We ran DFT-PBE on Cu₈NiSb₃ (I4̄m2, tetragonal) and found that its density of states within about 0.4 eV of the Fermi level is 0.375 states/eV per atom.
When β-Li₃N (P6₃/mmc, hexagonal) (+2.25% biaxial strain in the (10-10) plane, other dimensions held) is calculated with DFT (LDA), the lowest optical phonon at the zone centre (negative if imaginary) is 224.5 cm⁻¹, the mean electronic relative permittivity is 5.410 and the long-wavelength refractive index (mean over directions) is 2.326. In the lab, unstrained Li3N (P6/mmm) shows a refractive index of 2.12 (at 589 nm).
We ran DFT-PBEsol on Ba₂InSbSe₅ (Cmc2₁, orthorhombic) (+2.25% uniaxial strain along [001]) and found that its lattice constant a is 4.253 Å, its lattice constant b is 18.75 Å, its lattice constant c is 13.29 Å, its density is 5.677 g/cm³, its mean distance to the nearest neighbour is 2.775 Å and its shortest distance from In to its first shell of neighbours is 2.558 Å. Experimentally, Ba2InSbSe5 (Cmc21) has a = 4.305, b = 18.968, c = 13.034 Å (153 K, diffraction, on the paper's own axes). Experimentally, unstrained Ba2InSbSe5 (orthorhombic) has a density of 5.65 g/cm³ (153 K, calculated from X-ray cell).
We ran DFT-PBE on a sheet of CdSn2O3 (on the lattice of MgSn2O3) and found that its electron affinity is 3.48 eV.
We ran DFT-PBE on N₂SiZn (R3m, rhombohedral) (+1.5% biaxial strain in the (0001) plane) (remark: without LO-TO splitting) and found that its highest zone-center phonon is 969 cm-1.
We ran DFT-PBEsol on GaO₄TlZn (R3m, rhombohedral) (at 1.5 GPa) (remark: doubtful) and found that its hole mass (harmonic mean over directions) is 0.601 m_e.
When Sc4RuZnGa2 (R-3m) (-0.75% uniaxial strain along [0001]) is calculated with DFT-PBEsol, the lattice constant a is 4.631 Å, the lattice constant c is 22.43 Å, the density is 5.810 g/cm³, the mean distance to the nearest neighbour is 2.775 Å, the shortest distance from Sc to its first shell of neighbours is 2.739 Å and the longest distance from Sc to its first shell of neighbours is 3.250 Å.
We ran DFT-PBE on Ga₂InN₃ (P3̄m1, trigonal) and found that its lattice constant a is 3.125 Å, its lattice constant c is 7.692 Å, its density is 7.561 g/cm³, its mean distance to the nearest neighbour is 2.187 Å, its shortest distance from In to its first shell of neighbours is 2.308 Å and its longest distance from In to its first shell of neighbours is 2.308 Å.
We ran SevenNet-0 (machine-learned potential) on LuAgTe2 (I4/mcm) and found that its volume is 25.7 Å³/atom.
When zinc-blende GaP (F-43m) (on the lattice of AlP) is calculated with DFT (r2SCAN), the calculated band gap is 1.87 eV. In the lab, unstrained GaP (F-43m) shows a band gap of 2.26 eV (300 K).
We ran TASK on AlGaO₃ (R3m, rhombohedral) (+0.8% biaxial strain in the (11-20) plane) and found that its hole mass (harmonic mean over directions) is 0.782 m_e.
We ran DFT-PBEsol on ordered Mg₂Ge₀.₅Si₀.₅O₄ (P3m1, trigonal) (-0.8% uniaxial strain along [0001]) and found that its volume is 10.7 Å³/atom.
When GePb₃Sn (Cm, monoclinic) is calculated with PET-OMat-S (machine-learned potential) (remark: without LO-TO splitting), the highest zone-center phonon is 211 cm-1.
We ran RPBE+SOC on MoReS6 (P4/m) (at 8 GPa) and found that its calculated band gap is 0.00 eV.
We ran MACE-MPA-0 (machine-learned potential) on CdO₂Sn (P4mm, tetragonal) (remark: doubtful: it includes the strain energy of another functional's geometry) and found that its formation energy is -1.11 eV/atom.
We ran WC on LaNiSi (I4₁md, tetragonal) (-3% biaxial strain in the (001) plane) and found that its volume is 19.1 Å³/atom.
When a 2D sheet of GeSb₂Se₄ (+1.5% biaxial strain in its plane) is calculated with DFT (r2SCAN) (remark: doubtful), the ionization potential is 5.92 eV.
When Mn₂Nb₃V₃ (R3m, rhombohedral) is calculated with PET-OMat-S (machine-learned potential), the shear modulus (Hill average) is 44.46 GPa, the Young's modulus (Hill average) is 123.9 GPa, the elastic constant C11 is 248.4 GPa, the elastic constant C12 is 159.0 GPa, the elastic constant C13 is 172.2 GPa and the elastic constant C33 is 236.2 GPa.
We ran DFT-PBEsol on LiNbO3-type GeO₃Zn and found that its volume is 9.6 Å³/atom.
We ran DFT-PBE on CaCdF4 (P4/mmm) (+0.8% biaxial strain in the (100) plane) and found that its electron effective mass is 0.52 m_e.
When PtZnGe2 (P-3m1) (on the lattice of PtZnSn2) is calculated with DFT-PBE, the density of states within about 0.2 eV of the Fermi level is 0.484 states/eV per atom and the mean Fermi velocity is 6.353 10⁵ m/s.
When Cl₂Mg (P4₂/mnm, tetragonal) (-1% biaxial strain in the (001) plane) is calculated with DFT-PBEsol, the hole mass (harmonic mean over directions) is 1.498 m_e.
We ran PBEsol+D3(BJ) on TeF4 (P212121) (+3% shear strain between [001] and [010]) and found that its electron effective mass is 1.14 m_e.
When FeCoTe2 (Imm2) (+2.4% biaxial strain in the (001) plane) is calculated with DFT-PBEsol, the density of states within about 0.2 eV of the Fermi level is 0.945 states/eV per atom, the spin polarisation near the Fermi level is -8.29 %, the largest spin moment on one atom is 1.738 μB, the energy relative to the unstrained cell is 11.86 meV/atom and the mean in-plane stress, positive in tension is 4.374 GPa.
We ran PET-MAD-S 1.6 (machine-learned potential) on HfMo3N4 (P-3m1) (+6.75% shear strain between [1-100] and [0001]) and found that its energy relative to the unstrained cell is 35.43 meV/atom and its shear stress is 16.33 GPa.
We ran DFT-PBEsol on GaIn₂Sb₃ (Imm2, orthorhombic) and found that its shear modulus (Hill average) is 23.41 GPa, its Young's modulus (Hill average) is 59.91 GPa, its Poisson's ratio (Hill average) is 0.280, its Vickers hardness (empirical estimate) is 3.535 GPa, its longitudinal speed of sound in a polycrystal is 3.676 km/s and its transverse speed of sound in a polycrystal is 2.034 km/s.
When ordered Y₃Ga₀.₅Al₀.₅N₄ (P3m1, trigonal) is calculated with LAK, the calculated smallest direct gap is 1.726 eV.
We ran SCAN on a 2D sheet of BiS₃Sb (+1.5% biaxial strain in its plane) (remark: doubtful) and found that its hole mass (harmonic mean over directions) is 1.162 m_e.
We ran SevenNet-l3i5 (machine-learned potential) on ordered Sn₀.₅Si₀.₅O₂ (Cmmm, orthorhombic) (+1% biaxial strain in the (010) plane) and found that its lowest optical phonon at the zone centre (negative if imaginary) is 161.4 cm⁻¹.
We ran DFT-PBE on a sheet of GaSe (-0.5% uniaxial strain along a shortest lattice vector) (remark: without LO-TO splitting) and found that its highest zone-center phonon is 295 cm-1.
When ordered In₀.₅Ga₀.₅P₀.₇₅As₀.₂₅ (Pmm2, orthorhombic) (+1% uniaxial strain along [100]) is calculated with HSE06@PBE, the calculated smallest direct gap is 1.346 eV.
We ran DFT (r2SCAN) on ordered Cd₀.₁Zn₀.₉ (Amm2, orthorhombic) (+1.5% biaxial strain in the (001) plane, other dimensions held) (remark: doubtful) and found that its energy relative to the unstrained cell is 3.709 meV/atom.